Calculated properties

Al4Te2SeS (P3m1), -1.6% biaxial strain in the (0001) plane by PBE+D3(BJ) -> cell volume per atom 26.0 Å^3/atom
ReWS₂Se₂ (P6̄m2, #187) by PBE+D3(BJ) -> cell volume per atom 18.2 Å^3/atom
CoTiSi (P6̄2m, #189), (112̄0) in-plane biaxial strain of -3.6% by PBE -> cell volume per atom 12.4 Å^3/atom
AuPtFe₆ (P4/mmm, #123), uniaxial strain ∥ [110]: +1.5% by MACE-MPA-0 (machine-learned potential) -> cell volume per atom 13.3 Å^3/atom
Nb₃TiHf₂N₆ (P3m1, #156), uniaxial strain ∥ [112̄0]: +1.5% by PET-OMAD-S (machine-learned potential) -> cell volume per atom 10.7 Å^3/atom
C1b AuMnSb by PBE (remark: not the ground state) -> cell volume per atom 22.3 Å^3/atom; vs observed: volume 21.58 Å³/atom (diffraction)
HfPdSi2 (Pmma) by PBE -> cell volume per atom 16.3 Å^3/atom
Co2PtPd (P4mm), -1.2% biaxial strain in the (110) plane by SevenNet-l3i5 (machine-learned potential) -> cell volume per atom 13.5 Å^3/atom
Cu2Al3 (P-3m1) by EAM (force field) -> cell volume per atom 16.0 Å^3/atom
Ti₄MnMgO₈ (F4̄3m, #216) by MACE-MPA-0 (machine-learned potential) -> cell volume per atom 11.4 Å^3/atom
InTaS₂ (P6̄m2, #187), uniaxial strain ∥ [11̄00]: +0.5% by PBE -> cell volume per atom 21.7 Å^3/atom
BaCaZr2O6 (P4/mmm) by PET-MAD-S 1.6 (machine-learned potential) -> cell volume per atom 14.3 Å^3/atom
Si3Ge2Sn (P3m1), +2.4% biaxial strain in the (10-10) plane by SevenNet-0 (machine-learned potential) -> cell volume per atom 24.1 Å^3/atom
ordered In₀.₅Ga₁.₅NAs (Pm, #6), uniaxial strain ∥ [010]: +1% by r²SCAN -> cell volume per atom 18.0 Å^3/atom
δ-Pd₂Al₃ by EAM (force field) -> cell volume per atom 17.7 Å^3/atom
NbVO₄ (I4̄m2, #119) by PET-OMat-S (machine-learned potential) -> cell volume per atom 12.9 Å^3/atom
SiPd (F-43m) by PBE -> cell volume per atom 20.4 Å^3/atom; vs observed: SiPd (Pnma): volume 14.51 Å³/atom (diffraction)
LaCa₇ (P6̄m2, #187) by r²SCAN -> cell volume per atom 42.6 Å^3/atom
Zr₂CN (R3̄m, #166), (0001) in-plane biaxial strain of +0.5% by PET-MAD-S 1.6 (machine-learned potential) -> cell volume per atom 12.7 Å^3/atom
Co₃Cu₃W₂ (Amm2, #38) by PBEsol -> cell volume per atom 11.8 Å^3/atom
NiCo₂Si₆ (Cmmm, #65) by GFN1-xTB (tight binding) -> cell volume per atom 14.0 Å^3/atom
hcp zinc metal, uniaxial strain ∥ [0001]: -1% by PBEsol -> cell volume per atom 14.0 Å^3/atom; vs observed: unstrained Zn (P63/mmc): volume 15.21 Å³/atom (diffraction)
α-lithia by r2SCAN+D3(BJ) -> cell volume per atom 8.0 Å^3/atom; vs observed: volume 8.22 Å³/atom (diffraction)
HfW2MoN4 (P-3m1) by r²SCAN -> cell volume per atom 10.4 Å^3/atom